At the r2SCAN+D3(BJ)-ATM level, a neutral W vacancy (site 2 of 3) in ordered W0.75Mo0.25 [C2/m, no. 12] (32-atom cell) shows a density of states within about 0.4 eV of the Fermi level of 0.480 states/eV per atom. According to GGA-PBEsol, a neutral As vacancy (site 2 of 6) in Ga3In2BAs6 [Pmm2, no. 25] (24-atom cell) has a theoretical gap between filled and empty levels of 0.000 eV. According to LDA, a sheet of TeS2 [C2] (1 layer) has an electron affinity of 4.2 eV. At the rVV10 level, neutral interstitial Te in ordered Hf0.25Zr0.75Se1.5Te0.5 [P3m1, no. 156] (36-atom cell) shows a density of states within about 0.4 eV of the Fermi level of 0.319 states/eV per atom. At the LDA level, the NbLiO2(11-20) surface [R3m, no. 160] (10.1 Å film) shows an ionization potential of 3.3 eV. At the r²SCAN level, a neutral Zr vacancy in Y2ZrInO [P4/mmm] (30-atom cell, from the pure elements) shows a defect formation energy of 0.2 eV. According to LDA, Ag6YMg [C2/m, no. 12] (remark: doubtful: it includes the strain energy of another functional's geometry) has an energy of formation of -0.2 eV per atom. At the HSE level, Ge replacing O in wurtzite BeO (1 in 24) (remark: doubtful: two programs disagree under PBEsol) shows a largest spin moment on one atom of 0.775 μB. At the GGA-PBEsol level, the RhKSe2(10-10) surface [P-3m1, no. 164] (13.2 Å film) shows an electron affinity of 3.4 eV. At the GGA-PBEsol level, the (0001) surface of Mg3Au2Ag2 [R-3m] (6.7 Å film) (remark: doubtful) shows a work function of 3.9 eV. At the r²SCAN level, a neutral Cs vacancy (5-fold site) in Cs2TeOF4 [Cmcm, no. 63] (32-atom cell) shows a mean outward shift of the defect site's first shell of neighbours of 0.063 Å and a largest shift of a host atom of 0.324 Å. At the r2SCAN+D3(BJ) level, BiSbSe2Te [R3m, no. 160] shows a lattice constant a of 4.174 Å and a lattice constant c of 29.61 Å. In the lab, it shows a = 4.16, c = 29.41 Å (powder XRD of crushed crystals). At the r2SCAN+rVV10 level, LiPoO2Br [P21/m, no. 11] shows a mean electron mass of 1.11 electron masses. According to HSE, the YAsO(100) surface [Imm2, no. 44] (7.8 Å film) has a work function of 3.4 eV. At the r²SCAN level, Cu5In [Pm, no. 6] shows a lattice constant a of 2.779 Å, a lattice constant b of 4.224 Å, a lattice constant c of 6.901 Å, a density of 9.049 g/cm³, a mean distance to the nearest neighbour of 2.521 Å and a mean distance from In to its 12 nearest neighbours of 2.720 Å. According to GGA-PBEsol, a neutral Pd vacancy (site 3 of 4) in Ta2Pd9Ga [P4/mmm] (24-atom cell) has a density of states within about 0.4 eV of the Fermi level of 0.638 states/eV per atom. According to vdW-DF-C09, In replacing Sr (4-fold site) in HfSrO3 [Cmcm, no. 63] (1 in 8) (remark: doubtful: it includes the strain energy of another functional's geometry) has a substitution energy of 5.6 eV. According to GGA-PBEsol, ordered Ca2NBr0.5I0.5 [R-3m, no. 166] has an elastic Debye temperature of 371.3 K. According to GGA-PBEsol, Mg substituting for Ti in TiPtPd [Pnma] (1 in 8) has a lattice constant a of 4.986 Å, a lattice constant b of 4.387 Å, a lattice constant c of 8.195 Å, a mean distance from the doped site to its 12 nearest neighbours of 2.791 Å and a change in volume per atom of 0.516 %. At the GGA-PBEsol level, neutral interstitial As in Ga6NP2As3 [C2, no. 5] (36-atom cell) shows a largest shift of a host atom of 0.950 Å. According to HSE, In replacing Si in MoCaSiO5 [C2/c, no. 15] (1 in 4) has a theoretical widest gap near the Fermi level of 1.856 eV, a theoretical gap between filled and empty levels of 0.924 eV, a net spin moment of the cell of 7 μB and a largest spin moment on one atom of 1.188 μB. At the r²SCAN level, a neutral Ni antisite on the Ag site (site 7 of 8) in In5Ag8Ni [Pm, no. 6] (28-atom cell) shows a mean outward shift of the defect site's first shell of neighbours of -0.059 Å and a largest shift of a host atom of 0.151 Å. According to r²SCAN, Ge replacing O (next to 2 V) in cubic V2HfO7 [Pa-3, no. 205] (1 in 28) (remark: doubtful: differences from other cells or methods may come from unequal k-meshes, smearings or other settings) has a largest spin moment on one atom of 0.497 μB. According to GGA-PBEsol, the AuPdTi(100) surface [I4mm, no. 107] (8.3 Å film) has a work function of 4.3 eV. At the GGA-PBEsol level, RhCs2F4Cl2 [I4/mmm, no. 139] shows a net moment of 0.1 μB per atom. At the r2SCAN+D3(BJ)-ATM level, a neutral Al vacancy in Al2InAs3 [Cmc21, no. 36] (36-atom cell, from the pure elements) (remark: doubtful: it includes the strain energy of another functional's geometry) shows a defect formation energy of 4.5 eV. At the HSE level, Hf replacing Ti in TiSi2 [C2/c, no. 15] (1 in 10) shows a density of states within about 0.4 eV of the Fermi level of 0.213 states/eV per atom. At the LDA level, Se replacing S in a sheet of NbS2 (1 in 24) shows a density of states within about 0.4 eV of the Fermi level of 0.347 states/eV per atom. At the PET-OMAD-S (machine-learned potential) level, Zr replacing Al in Al12W [Im-3, no. 204] (1 in 24) shows a substitution energy of -0.3 eV. According to r²SCAN, BiCoZr3 [P21/m, no. 11] has a density of states within about 0.2 eV of the Fermi level of 0.789 states/eV per atom. According to r²SCAN, BiSn2Au2Ag8Sb3 [Fmm2, no. 42] has a mean distance from Bi to its 12 nearest neighbours of 3.122 Å. At the r²SCAN level, the (010) surface of Cd5SeTe4 [Imm2] (11.3 Å film) shows an ionization potential of 5.5 eV.